{"formula": "In2ScAlN4", "sg": "Cm", "xc": "GGA-PBE", "lowest optical-branch frequency at the BZ center (negative for an imaginary mode) [cm⁻¹]": 103.5}
{"formula": "MnFeNi", "sg": "I4mm, #107", "case": "ε_[001] = +2.25%, uniaxial", "xc": "GGA-PBEsol", "remark": "not the ground state", "magnetization M [μB per atom]": 1.3}
{"formula": "Ta2HfSi6", "sg": "C222", "xc": "PET-OMat-S (machine-learned potential)", "remark": "without LO-TO splitting", "ω_max(Γ) [cm⁻¹]": 386}
{"formula": "Li7NbO6", "sg": "R3", "xc": "GGA-PBEsol", "CBM effective mass [m₀]": 2.49}
{"formula": "InGaN2", "sg": "P4/mmm", "case": "on the lattice of InScN2", "xc": "MACE-MPA-0 (machine-learned potential)", "second-order elastic constant C44 [GPa]": 118.9}
{"formula": "In4AlGaS6", "case": "sheet", "xc": "GGA-PBEsol", "average nearest-neighbor distance [Å]": 2.403, "thickness between the outermost atoms [Å]": 5.193, "lattice parameter a [Å]": 3.728, "cell length b [Å]": 19.46, "⟨d⟩ from the S site to its 3 NNs [Å]": 2.453}
{"formula": "TiSiO4 (titanium orthosilicate)", "sg": "P-4m2, #115", "case": "under an applied pressure of 5 GPa", "xc": "GGA-PBEsol", "V/N [Å^3/atom]": 9}
{"formula": "4H-Ag", "sg": "P63/mmc", "case": "started as P63/mmc", "observed": "volume 18.04 Å³/atom (diffraction)", "xc": "SCC-DFTB (tight binding)", "V/N [Å^3/atom]": 19}
{"formula": "ordered AlP0.5As0.5", "sg": "P3m1, #156", "xc": "GFN1-xTB (tight binding)", "V/N [Å^3/atom]": 21}
{"formula": "MnFe2Ni3", "sg": "P2/m", "case": "+3% biaxial strain in the (001) plane, other dimensions held", "xc": "GGA-PBE", "calculated band-gap energy [eV]": 0.0}
{"formula": "C5Si3", "sg": "P3m1", "case": "at 2 GPa", "xc": "GFN1-xTB (tight binding)", "V/N [Å^3/atom]": 10}
{"formula": "Bi2FeAlO6", "sg": "R3", "case": "+2% biaxial strain in the (0001) plane, other dimensions held", "xc": "GGA-PBEsol", "remark": "not the ground state", "average nearest-neighbor distance [Å]": 2.010, "minimum first-shell distance around Bi [Å]": 2.279, "longest Bi–X distance (X = first-shell neighbor) [Å]": 2.531}